r²SCAN+D4 run on AlB2-type ScB2 (P6/mmm) finished: lattice parameter along the a axis = 3.133 Å, c-axis lattice parameter = 3.508 Å; vs experiment: a = 3.146, c = 3.517 Å (AlB2 type)
OFR2 run on Mo2N (I41/amd) finished: lattice parameter along the a axis = 4.239 Å, c-axis lattice parameter = 7.915 Å; vs experiment: a = 4.21, c = 8.06 Å (tetragonal)
vdW-DF-cx run on CsLu7S11 (Cmce) finished: lattice parameter along the a axis = 15.107 Å, b lattice parameter = 13.253 Å, c-axis lattice parameter = 18.643 Å; vs experiment: a = 15.228, b = 13.357, c = 18.777 Å (293 K, diffraction, on the paper's own axes)
BEEF-vdW run on Heusler Ni2VSn finished: lattice parameter along the a axis = 6.091 Å; vs experiment: a = 6.04 Å (L2_1)
r²SCAN+D4 run on K3Nb2AsSe11 (Cc) finished: lattice parameter along the a axis = 14.986 Å, b lattice parameter = 12.967 Å, c-axis lattice parameter = 9.982 Å, unit-cell angle β = 100.55 degrees
revTPSS run on Pd2ZrIn (Fm-3m) finished: lattice parameter along the a axis = 6.537 Å; vs experiment: a = 6.536 Å (L2_1 Heusler, polycrystal, powder XRD)
rVV10 run on TlTaS3 (Pnma) finished: lattice parameter along the a axis = 9.336 Å, b lattice parameter = 3.547 Å, c-axis lattice parameter = 14.448 Å; vs experiment: a = 9.228, b = 3.503, c = 14.209 Å (diffraction, on the paper's own axes)
DFT-PBEsol run on cubic TiH2 finished: lattice parameter along the a axis = 4.375 Å; vs experiment: a = 4.458 Å (fcc, X-ray diffraction)
DFT-HSE06 run on delafossite AgInO2 finished: lattice parameter along the a axis = 3.296 Å, c-axis lattice parameter = 18.886 Å; vs experiment: a = 3.277, c = 18.887 Å (3-layer polytype, powder XRD)
rVV10 run on CuSO4 (Pnma) finished: lattice parameter along the a axis = 8.503 Å, b lattice parameter = 6.710 Å, c-axis lattice parameter = 4.918 Å; vs experiment: a = 8.396, b = 6.676, c = 4.827 Å (100 K, diffraction, on the paper's own axes)
DFT-PBE run on delta-Y2S3 finished: lattice parameter along the a axis = 10.210 Å, b lattice parameter = 4.041 Å, c-axis lattice parameter = 17.669 Å, unit-cell angle β = 98.62 degrees
r²SCAN+D4 run on alpha-MoSi2 (I4/mmm) finished: lattice parameter along the a axis = 3.191 Å, c-axis lattice parameter = 7.799 Å; vs experiment: a = 3.206, c = 7.846 Å (C11b)
vdW-DF3-opt2 run on Ba4Cu3Ge20 (Pm-3n) finished: lattice parameter along the a axis = 10.709 Å; vs experiment: a = 10.676 Å (diffraction)
B3LYP run on A15 Nb3Ge (Pm-3n) finished: lattice parameter along the a axis = 5.188 Å; vs experiment: a = 5.166 Å (β-W)
PBE+D3 run on LiClO4 (Pnma) finished: lattice parameter along the a axis = 8.686 Å, b lattice parameter = 6.826 Å, c-axis lattice parameter = 4.857 Å; vs experiment: a = 8.645, b = 6.851, c = 4.825 Å (173 K, diffraction, on the paper's own axes)
rev-vdW-DF2 run on A15 Cr3Si finished: lattice parameter along the a axis = 4.492 Å; vs experiment: a = 4.564 Å (A15, X-ray diffraction)
PBE0 run on α-Li2IrO3 (C2/m) finished: lattice parameter along the a axis = 5.177 Å, b lattice parameter = 8.805 Å, c-axis lattice parameter = 5.113 Å, unit-cell angle β = 110.24 degrees; vs experiment: a = 5.175, b = 8.936, c = 5.119 Å (single crystal, 295 K, single-crystal X-ray diffraction, on the paper's own axes)
OFR2 run on C15 TmPt2 finished: lattice parameter along the a axis = 7.549 Å; vs experiment: a = 7.556 Å (MgCu2 type (C15))
B3LYP run on LuNi (Pnma) finished: lattice parameter along the a axis = 6.999 Å, b lattice parameter = 4.115 Å, c-axis lattice parameter = 5.354 Å
r²SCAN0 run on RbCu2VS4 (Ama2) finished: lattice parameter along the a axis = 7.431 Å, b lattice parameter = 18.388 Å, c-axis lattice parameter = 5.417 Å; vs experiment: a = 7.382, b = 18.187, c = 5.413 Å (293 K, diffraction, on the paper's own axes)
DFT (LDA) run on Th3Si2 (P4/mbm) finished: lattice parameter along the a axis = 7.701 Å, c-axis lattice parameter = 4.095 Å; vs experiment: a = 7.835, c = 4.154 Å (tetragonal)
BLYP run on spinel CdIn2O4 (Fd-3m) finished: lattice parameter along the a axis = 9.422 Å; vs experiment: a = 9.167 Å (spinel)
r²SCAN+D3 run on spinel ZnCr2S4 (Fd-3m) (remark: D3 may have made this false) finished: lattice parameter along the a axis = 9.967 Å; vs experiment: a = 9.986 Å (spinel)
BLYP run on BaSm2ZnO5 (Pnma) finished: lattice parameter along the a axis = 12.808 Å, b lattice parameter = 5.916 Å, c-axis lattice parameter = 7.382 Å; vs experiment: a = 12.592, b = 5.815, c = 7.207 Å (diffraction, on the paper's own axes)
HSE06+D3 run on CsSbSe2 (P21/c) finished: lattice parameter along the a axis = 7.374 Å, b lattice parameter = 10.110 Å, c-axis lattice parameter = 7.354 Å, unit-cell angle β = 102.77 degrees
vdW-DF3-opt2 run on D022 VNi3 finished: lattice parameter along the a axis = 3.503 Å, c-axis lattice parameter = 7.156 Å; vs experiment: a = 3.522, c = 7.184 Å (diffraction)
DFT-r2SCAN run on ottemannite Sn2S3 finished: lattice parameter along the a axis = 9.184 Å, b lattice parameter = 3.759 Å, c-axis lattice parameter = 14.419 Å; vs experiment: a = 8.878, b = 3.751, c = 14.02 Å (diffraction, on the paper's own axes)
MS2 run on Nb3Se5Cl7 (P21/m) finished: lattice parameter along the a axis = 8.387 Å, b lattice parameter = 12.674 Å, c-axis lattice parameter = 8.391 Å, unit-cell angle β = 110.27 degrees
DFT-PBEsol run on ThOS (P4/nmm) finished: lattice parameter along the a axis = 3.936 Å, c-axis lattice parameter = 6.695 Å; vs experiment: a = 3.963, c = 6.746 Å (PbFCl type)
vdW-DF-cx run on CaTi2O4-type MgCr2O4 finished: lattice parameter along the a axis = 2.800 Å, b lattice parameter = 9.531 Å, c-axis lattice parameter = 9.684 Å; vs experiment: a = 2.851, b = 9.489, c = 9.679 Å (powder, X-ray diffraction, on the paper's own axes)
RPBE run on CoGa2O4 (Imma) finished: lattice parameter along the a axis = 5.867 Å, b lattice parameter = 6.064 Å, c-axis lattice parameter = 8.567 Å
vdW-DF-cx run on Pb4(BO3)2(SO4) (P21/c) finished: lattice parameter along the a axis = 6.925 Å, b lattice parameter = 15.873 Å, c-axis lattice parameter = 9.562 Å, unit-cell angle β = 109.94 degrees